DFT results

crystal & space group & theory & remark & result & experiment \\
\hline
Ag2Fe4Se2S5 & C2 & r2SCAN & - & volume 21.9 Å³ per atom & - \\
Sc4Ru7SiAs5 & I4mm & a learned potential, quasi-harmonic to first order, on a structure that the potential relaxed and DFT didn't & - & mean linear thermal expansion at 300 K by a learned potential 8.4 10⁻⁶/K; mean linear thermal expansion from 300 to 1000 K by a learned potential 8.9 10⁻⁶/K; mean Grüneisen parameter at 300 K by a learned potential 1.86; thermal pressure coefficient at 300 K by a learned potential 4.62 MPa/K; thermal expansion along a at 300 K by a learned potential 8.3 10⁻⁶/K; thermal expansion along b at 300 K by a learned potential 8.3 10⁻⁶/K & - \\
RhOCl2 & P4_2/mcm, #132 & r²SCAN+rVV10 & - & largest atomic moment 0.89 μB; magnetisation 0.00 T; size of the spin polarisation at Fermi level 0.0 %; lead of parallel spins over the best other order -10 meV per magnetic atom & - \\
ZrH & R-3, #148 & r2SCAN & - & formation energy -0.42 eV per atom & - \\
Mn4Ni4SnAs3 & Pm & r2SCAN & - & volume 14.4 Å³ per atom & - \\
NaBeBP2 & I-4m2, #119 & r2SCAN & - & volume 15.0 Å³ per atom & - \\
Eu2Lu4Al5 & I4/mmm & r2SCAN & - & largest atomic moment 6.98 μB; magnetisation 0.66 T; size of the spin polarisation at Fermi level 6 %; lead of parallel spins over the best other order 0.0 meV per magnetic atom & - \\
LiAgAl2S4 & I-4, #82 & r2SCAN & - & formation energy -1.20 eV per atom & - \\
Sb2C6PF9 & Pm & r²SCAN+rVV10 & - & magnetic moment 0.00 μB per atom & - \\
Li2MnF4 & Pmn2_1, #31 & PBE & - & magnetic moment 0.00 μB per atom & - \\
KDy2NiO5 & C2/m & r²SCAN+U & 4f levels left out & calculated least direct gap 0.28 eV & - \\
Na2Zn6O7 & P-6, #174 & r2SCAN & - & density 4.72 g/cm³; energy above competing phases 150 meV/atom; cohesive energy 3.52 eV/atom & - \\
ZrTc2Sn & Fm-3m, #225 & r2SCAN & - & volume 17.3 Å³ per atom & - \\
FeCr(BO3)2 & P2_1/c, #14 & r²SCAN+U & - & volume 8.8 Å³ per atom & - \\
CsBeVS4 & I-4, #82 & r²SCAN+rVV10 & - & calculated band gap 1.53 eV & - \\
BiCoO3 & Pnma & r²SCAN+U & - & formation energy -1.21 eV per atom & - \\
RbPd2Pb & R-3m, #166 & r2SCAN & - & volume 29.5 Å³ per atom & - \\
Na2ReBr6 & R-3, #148 & r²SCAN+rVV10 & - & density 4.63 g/cm³; energy above competing phases -19 meV/atom; cohesive energy 3.17 eV/atom & - \\
TiOSe & P4/nmm, #129 & r²SCAN+rVV10 & - & magnetic moment 0.00 μB per atom & - \\
LiBO2 & Pna2_1, #33 & mBJ & - & calculated excess of the least direct gap over the band gap in mBJ 0.26 eV & - \\
La3HgN & Pm-3m, #221 & r²SCAN, harmonic & - & lowest optical phonon at Γ (negative if imaginary) by r2SCAN 43 cm⁻¹; highest phonon at Γ without the LO shift by r2SCAN 292 cm⁻¹; lowest phonon among the waves that double the cell (negative if imaginary) by r2SCAN -45 cm⁻¹; most imaginary phonon (negative, or 0 if there is none) by r2SCAN -45 cm⁻¹; top of the phonon spectrum by r2SCAN 360 cm⁻¹ & - \\
EuMg2Bi2 & P-3m1, #164 & r²SCAN+rVV10 & - & largest atomic moment 6.95 μB; magnetisation 0.00 T; lead of parallel spins over the best other order -1 meV per magnetic atom & saturation moment per atom = 1.36 μB (trigonal CaAl2Si2-type, single crystal, 2 K, SQUID magnetometry) \\
CsVI3 & P6_3/mmc, #194 & HSE06+D3 & - & formation energy -1.36 eV per atom & - \\
K2MnFeF6 & Immm, #71 & r²SCAN+U & - & magnetic moment 0.10 μB per atom & - \\